crystal; space group; system; experiment; functional; remark; result
YMoN₃; Ama2; -; -; PET-MAD-S 1.6 (machine-learned potential); -; B_0 138 GPa
ordered Mg₀.₅Zn₀.₅O; P4/nmm; -; Mg0.5Zn0.5O (alloy, P63mc): band gap = 4.5 eV (film); rSCAN; -; calculated min. direct gap 3.747 eV
ordered Ga₀.₆Al₀.₄As₀.₂Sb₀.₈; Imm2; -0.75% strain applied along the [010] axis; -; PBEsol; -; calculated E_gap 0.26 eV
Sc₂AlN₃; I4/mmm; +0.75% strain applied along the [001] axis; -; r²SCAN; -; calculated min. direct gap 0.809 eV
Ba₃OS₂; P3̄m1; +2.4% strain applied along the [11̄00] axis; -; LAK; -; average volume per atom 29.7 Å³/atom
ordered Mg₀.₆Zn₀.₃Cd₀.₁; Cm; -; -; r²SCAN; -; average volume per atom 20.0 Å³/atom
ordered Si₀.₅Sn₀.₂₅Ge₀.₂₅; Cc; -; -; PBEsol; -; "Γ-point frequency of the computational cell's topmost phonon branch 479.5 cm⁻¹; mixing energy relative to SiGe and SiSn in the C2/c structure 8.460 meV/atom"
Pt₂CuIn; Pmmm; -; -; AM05; -; calculated E_gap 0.00 eV
LuInN₂; I4₁/amd; -; -; PBEsol; -; "elastic stiffness coefficient c33 319.7 GPa; elastic stiffness coefficient c44 124.0 GPa; Poisson's ratio (Hill) 0.248; longitudinal sound velocity v_l (polycrystalline) 5.643 km/s; transverse sound velocity v_t of the polycrystalline aggregate 3.268 km/s; Θ_D (elastic) 459.9 K"
wurtzite ZnTe; -; (0001)-plane biaxial strain: +1.2%; unstrained ZnTe (P63mc): volume = 27.59 Å³/atom (diffraction); PBEsol; -; average volume per atom 28.4 Å³/atom
ScHfAl; P4/nmm; -; -; SOGGA; -; E_form -0.18 eV atom⁻¹
Cs2RbTlCl4; I4/mmm; +2% uniaxial strain along [001]; -; r2SCAN+D3(BJ)-ATM; -; "energy relative to the unstrained structure 1.735 meV/atom; uniaxial stress (tension positive) 0.690 GPa"
SrPbAlTaO₆; F4̄3m; -; -; MACE-MPA-0 (machine-learned potential); doubtful: the cell and its end members may not have kept one structure; mixing energy relative to Sr₂AlTaO₆ and Pb₂AlTaO₆ in the Fm3̄m structure -4.902 meV/atom
GaB₂N₂P; I4̄m2; -; -; PET-OMat-S (machine-learned potential); -; "Voigt–Reuss–Hill shear modulus 151.6 GPa; aggregate Young's modulus Y (VRH) 360.0 GPa; elastic stiffness coefficient c11 404.0 GPa; elastic stiffness coefficient c12 36.41 GPa; elastic stiffness coefficient c13 116.0 GPa; elastic stiffness coefficient c33 390.2 GPa"
BaSe; R3m; -; BaSe (Fm-3m): highest zone-centre phonon = 100 cm⁻¹ (infrared reflection TO mode); r²SCAN; without LO-TO splitting; highest-frequency Γ mode without LO–TO splitting 146 cm⁻¹
Ca₂PbS₃; P3̄m1; -; -; PET-MAD-S 1.6 (machine-learned potential); without LO-TO splitting; highest-frequency Γ mode without LO–TO splitting 312 cm⁻¹
MgSb₂; Pna2₁; -; -; HSE06; -; calculated E_gap 1.51 eV
RbSiH₂; C2; -; -; N12-SX; -; "calculated min. direct gap 3.146 eV; m_h* (harmonic average over directions) 2.307 m_0"
NbW₃; Pm3̄n; -; -; MACE-MPA-0 (machine-learned potential); -; average volume per atom 16.9 Å³/atom
MgSn2; P-62m; -; -; HSE06; doubtful: it includes the strain energy of another functional's geometry; E_form 0.05 eV atom⁻¹
pyrite-type SiO₂; -; under an applied pressure of 1.5 GPa; SiO2 (P3221) at ambient pressure: volume = 13.03 Å³/atom (diffraction); r²SCAN; -; average volume per atom 7.3 Å³/atom
ordered Mg₀.₂₅Cd₀.₇₅S; P4̄3m; (001)-plane biaxial strain: -0.8%; -; r²SCAN; -; "energy relative to the unstrained structure 0.482 meV/atom; ⟨σ_∥⟩ (tension positive) -0.396 GPa"
KAu; Fm-3m; -; -; HSE06; without LO-TO splitting; highest-frequency Γ mode without LO–TO splitting 86 cm⁻¹
NiAgIn₄; P4/mmm; -; -; HISS; -; calculated E_gap 0.00 eV
Sr2AgGa; P4/mmm; -; -; MACE-MPA-0 (machine-learned potential); -; "Voigt–Reuss–Hill shear modulus 18.02 GPa; aggregate Young's modulus Y (VRH) 44.00 GPa; elastic stiffness coefficient c11 48.27 GPa; elastic stiffness coefficient c12 11.30 GPa; elastic stiffness coefficient c13 17.84 GPa; elastic stiffness coefficient c33 46.36 GPa"
NaCu₂PSeS₃; Cm; -; -; PBEsol+U; doubtful; m_h* (harmonic average over directions) 0.735 m_0
ordered TiPdGe₀.₅Si₀.₅; R3m; (0001)-plane biaxial strain: +2.4%; -; PBEsol; -; "energy relative to the unstrained structure 16.43 meV/atom; ⟨σ_∥⟩ (tension positive) 6.389 GPa"
Heusler Co2MnGa; Fm-3m; +4.5% uniaxial strain along [111]; -; PBEsol+DMFT; -; "largest persistent d-electron local moment in the paramagnet 3.352 μB; instantaneous d-shell moment (maximum over sites) 3.552 μB"
Pb₃Mg₂S₅; R3̄m; -; -; r²SCAN; -; m_h* (harmonic average over directions) 0.287 m_0
RbTlBa₂Br₆; R3; -; -; PET-OMat-S (machine-learned potential); -; average volume per atom 45.8 Å³/atom
ScTiNi₄; F4̄3m; -; -; PBEsol; -; average volume per atom 12.6 Å³/atom
InB₄AsSb₄; R3m; -; -; r²SCAN; -; E_form 0.29 eV atom⁻¹